First-principles data

sodium tantalum niobium selenide (Na6TaNbSe8) (space group F-43m)
functional: HSE
calculated E_gap: 3.39 eV

strontium lutetium tantalum oxide (Sr2LuTa3O11) (space group P6_3/m)
functional: HSE
calculated E_gap: 5.56 eV

nickel phosphide (NiP2) (space group Pnma)
functional: HSE
calculated E_gap: 0.88 eV
experiment: NiP2 (C2/c): optical gap = 0.73 eV (298 K)

praseodymium silver germanide (PrAgGe) (space group P6_3mc)
functional: GGA-PBE
remark: 4f levels left out
calculated E_gap: 0.00 eV

RbNaSeO3 (space group P63mc)
functional: GGA-PBE
calculated E_gap: 4.51 eV

lithium bismuth mercury sulfide (Li3BiHgS4) (space group Cm)
functional: r2SCAN+rVV10
calculated E_gap: 0.97 eV

lead aluminum oxide (PbAl2O4) (space group Ama2)
functional: r2SCAN+rVV10
calculated E_gap: 4.13 eV

MnCrSe2Br (space group Pnma)
functional: r2SCAN+rVV10
calculated E_gap: 1.07 eV

lutetium tin telluride (Lu2SnTe4) (space group C2/m)
functional: r2SCAN+rVV10
calculated E_gap: 1.24 eV

barium iron oxide (Ba2Fe2O5) (space group C2)
functional: r2SCAN+rVV10
calculated E_gap: 2.16 eV

thallium gold telluride (TlAuTe2) (space group P2/m)
functional: r²SCAN
calculated E_gap: 0.00 eV

Cs2CaMgF6 (space group Fm-3m)
functional: HSE
calculated E_gap: 9.63 eV

α-TeO2
functional: HSE
calculated E_gap: 4.16 eV
experiment: band gap = 3.69 eV (powder, 295 K, diffuse reflectance)

magnesium copper phosphide (MgCuP) (space group Pnma)
functional: HSE
calculated E_gap: 0.49 eV

SrNiO3 (space group Pnma)
functional: r²SCAN
calculated E_gap: 1.74 eV

LiTlPo (space group Pnma)
functional: HSE
calculated E_gap: 1.04 eV